DFT results

Cu₂Se₂SiTe₂Zn (space group C2) was studied in r2SCAN+rVV10, where its E_f equals -0.33 eV/atom.

Within r²SCAN, beta-gallium oxyhydroxide is found to have an E_f of -1.70 eV/atom. In the lab, GaO(OH) (Pnma) shows a formation enthalpy of -705.1 kJ/mol (powder, from solubility measurements and heat-capacity entropy).

Within r²SCAN, ThMg2 (space group Fd-3m) is found to have an E_f of 0.00 eV/atom. Experimentally, ThMg2 (phase not stated) has a formation enthalpy of -7.5 kcal/mol (298 K).

strontium hydride iodide (space group P4/nmm) was studied in r2SCAN+rVV10, where its E_f equals -1.39 eV/atom.

Sr2Sc2O5 (space group C2/m) was studied in r²SCAN, where its E_f equals -3.41 eV/atom.

Within r2SCAN+rVV10, Ga₂LiPd (space group Fm3̄m) is found to have an E_f of -0.52 eV/atom.

KCl5 (space group Cm) was studied in rev-vdW-DF2, where its E_f equals -0.84 eV/atom.

Within r²SCAN, Fe₄Pt₅ (space group I4/mmm) is found to have an E_f of -0.25 eV/atom.

Within r²SCAN, Cr₂Se₄Zn (space group Fd3̄m) is found to have an E_f of -0.87 eV/atom.

AlEu (space group Pmmn) was studied in r²SCAN, where its E_f equals -0.36 eV/atom.

hexavanadium tridecaoxide (space group C2/m) was studied in r2SCAN+U, where its E_f equals -2.40 eV/atom. Experiment gives it a formation enthalpy of -1062 kcal/mol, or -2.424 eV/atom (298 K).

Within r²SCAN, μ-Fe₇W₆ is found to have an E_f of 0.13 eV/atom.

Within r2SCAN+U, Fe₆O₁₅Ti₄ (space group P1̄) is found to have an E_f of -2.40 eV/atom.

Ba₅Cr₅O₁₄ (space group P3̄m1) was studied in HSE06, where its E_f equals -2.52 eV/atom.

O₇TiV₂ (space group Pa3̄) was studied in r2SCANh, where its E_f equals -2.77 eV/atom.

Within rev-vdW-DF2, H₂N₂O₂ (space group C2/c) is found to have an E_f of -0.30 eV/atom. In the lab, it shows a formation enthalpy of -89.5 kJ/mol (solid, 298.15 K, nitroazane).